Crystal  Symmetry  System  Functional  Remark  Result  experimental value
LaGaIn$_2$O$_6$ (lanthanum gallium indium oxide)  R-3, no. 148  -  DFT (LDA)  without LO-TO splitting  top zone-centre optical mode 598 cm-1  -
RbTlTeSe$_4$  Cm, no. 8  on the lattice of KTlTeSe4  DFT-PBEsol  doubtful  static ε$_r$ 29  -
Mg$_2$HfZr$_3$In$_6$ intermetallic  I4mm, no. 107  -  DFT-r2SCAN  -  average volume per atom 22 Å³ per atom  -
FeIr$_5$ intermetallic  Cmmm, no. 65  -1.2% uniaxial strain along [100]  PET-OMat-S (machine-learned potential)  -  maximum zone-centre phonon frequency ω$_{max}$ of the modelled cell 212.9 cm-1; strain energy 2.071 meV atom⁻¹; uniaxial stress σ (positive in tension) -3.968 GPa  -
GaAl$_3$BAs$_5$  R3m, no. 160  -  PBE0  -  computed energy gap 1.6 eV  -
ZnCd$_5$Se$_6$ (zinc cadmium selenide)  P31m, no. 157  -  PET-OMat-S (machine-learned potential)  -  average volume per atom 29 Å³ per atom  -
Ba$_2$Mn$_2$FeCoP$_4$  C222, no. 21  -  DFT-r2SCAN  doubtful: the cells may be in different spin or electronic states, so their differences needn't come from the stated change  average volume per atom 18 Å³ per atom  -
Cd$_3$Hg$_3$S$_2$Se$_4$  P-3m1, no. 164  on the lattice of Cd3Sn3S2Se4  PET-OMat-S (machine-learned potential)  without LO-TO splitting  top zone-centre optical mode 207 cm-1  -
SrThF$_6$ (strontium thorium fluoride)  Fm-3m, no. 225  -  DFT-r2SCAN  -  average volume per atom 25 Å³ per atom  -
MoWN (molybdenum tungsten nitride)  Pmmn, no. 59  -  DFT (LDA)  -  average volume per atom 12 Å³ per atom  -
NaSr$_2$InI$_5$Br  P1, no. 1  -  DFT-PBEsol  -  K$_0$ 16 GPa  -
γ-TiCu  -  -  DFT (LDA)  -  computed energy gap 0.0 eV  -
CaTiF$_6$ (calcium titanium fluoride)  Fm-3m, no. 225  -  DD-r²SCANH  -  computed energy gap 11.1 eV  -
LaPtAs  P63/mmc  -  r²SCAN+SOC  doubtful  density of states within about 0.2 eV of the Fermi energy 0.275 states/eV per atom  -
CsAgSeF$_6$  P312, no. 149  on the lattice of CsKSeF6  DFT-r2SCAN  -  computed energy gap 4.4 eV  -
PdSi$_2$ (palladium silicide)  Fm-3m, no. 225  -  DFT-PBEsol  without LO-TO splitting  top zone-centre optical mode 271 cm-1  -
Ti$_2$CoGa$_3$ intermetallic  P4/mmm, no. 123  -  DFT-r2SCAN  -  density of states within about 0.4 eV of the Fermi energy 0.618 states/eV per atom; spin polarization near the Fermi level -9.49 %; maximum zone-centre phonon frequency ω$_{max}$ of the modelled cell 303.1 cm-1; maximum atom-resolved spin moment 0.768 μB  -
LaScPt2Zn  I-4m2  +3% biaxial strain in the (001) plane  AM05  without LO-TO splitting  top zone-centre optical mode 246 cm-1  -
HfSn$_3$S$_3$Se$_5$  P3m1, no. 156  -  HSE06+D3(BJ)  -  computed energy gap 1.1 eV  -
Au$_2$InGaTe$_4$ (gold indium gallium telluride)  I-42m, no. 121  -  DFT-HSE06  -  computed energy gap 0.0 eV  -
SbS$_2$  C2/m, no. 12  +0.5% biaxial strain in the (001) plane  DD-r²SCANH  -  computed lowest direct band-gap energy E$_{dir}$ 1.365 eV  -
Nb$_5$Mo$_3$ intermetallic  Pmm2, no. 25  -  optB88-vdW  -  density of states within about 0.2 eV of the Fermi energy 0.724 states/eV per atom  -
CdZn$_3$Se$_3$Te  P3m1, no. 156  on the lattice of MgZn3Se3Te  DFT-r2SCAN  -  computed energy gap 1.0 eV  -
BaTaNO$_2$  P4mm, no. 99  -  DFT-PBEsol  doubtful  static ε$_r$ 49  BaTaNO2 (alloy, Pm-3m): static permittivity = 220 (film, low-frequency dielectric measurement)